Computed values

formula & space group & case & experiment & functional & computed energy band gap [eV] \\
\hline
AlAuBrI3 & No. 1 & - & - & optB88-vdW & 2.26 \\
MgCdSeTe & No. 160 & - & - & GW (G0W0 from HSE06) & 2.30 \\
orthorhombic SnZnN2 & No. 33 & - & - & HSE06@PBE & 1.33 \\
Mg3Hg2Se5 & I-4m2 & - & - & HSE06 & 1.44 \\
Li6TaBiO8 & Fmm2 & - & - & evGW0@r2SCAN & 4.90 \\
MnNaKH6 & No. 131 & - & - & DSH & 4.69 \\
Hg3BeS4 & No. 215 & at 0.5 GPa & - & LDA & 0.32 \\
Sr2Pd4As3Pb & No. 115 & biaxial ε_∥ = -2.25%, (110) plane & - & HSE06 & 0.00 \\
FeCrSr4O6 & No. 12 & -1.6% strain applied along the [001] axis & - & HSE06 & 1.72 \\
Sr2In6Pb & P-3m1 & - & - & HSE06 & 0.00 \\
MgMnNb6 & No. 200 & - & - & HSE06 & 0.00 \\
C6H8O4 & No. 1 & at 1 GPa & - & DD-r2SCANH & 6.90 \\
V2Zn3O8 & No. 166 & biaxial ε_∥ = +1%, (0001) plane & unstrained V2Zn3O8 (Cmce): band gap 2.96 eV (powder, UV-vis absorption edge with integrating sphere) & HSE06 & 4.54 \\
ZnPbHg6S8 & Pm & on the lattice of ZnPbHg6Se8 & - & GW (G0W0 from r2SCAN) & 0.82 \\
Y3Sc3AsTe5 & Cm & - & - & HSE06 & 0.00 \\
AlSc3N4 & No. 65 & - & - & HSE06 & 1.31 \\
monoclinic Ag2CO3 & - & +2% strain applied along the [001] axis & unstrained Ag2CO3 (monoclinic, P21/m): band gap 2.5 eV & evGW@r2SCAN & 2.89 \\
Ti6O & P-31m & +2% uniaxial strain along [0001], other dimensions held & - & optB86b-vdW & 0.00 \\
Ni5GaP & P4/mmm & -2% biaxial strain in the (100) plane & - & HSE03 & 0.00 \\
Ba2Au2Te2Se & C2/m & - & - & LMBJ & 1.17 \\
Ag6CaGe2 & No. 123 & at the lattice parameters of CaAg6Sn2 & - & r2SCAN+SOC & 0.00 \\
InGaSe2 & P3m1 & - & - & HSE06+D3 & 1.35 \\
Ba2Ag4InPb3 & P-4m2 & - & - & HSE06 & 0.00 \\
FeCeGe2 & No. 63 & - & - & HISS & 0.00 \\
Sc2GeTe4 & No. 227 & - & - & PBE0 & 1.44 \\
CdCu7 & No. 225 & at 10 GPa & - & LDA & 0.00 \\
In2AgPdNi2 & No. 38 & - & - & HSE06 & 0.00 \\
PbH4 & No. 15 & - & - & rev-vdW-DF2 & 3.69 \\
AlMn & No. 221 & +1.5% strain applied along the [111] axis & - & HSE06 & 0.00 \\
CuLuCaS3 & No. 63 & - & - & RS-DDH & 2.29 \\
TaAs2 & No. 12 & sheared by +2.25% between the [010] and [001] axes & - & WC & 0.00 \\
C2H4N2Te2 & No. 14 & at the lattice parameters of C2H4N2Se2 & - & HSE06+D3 & 1.36 \\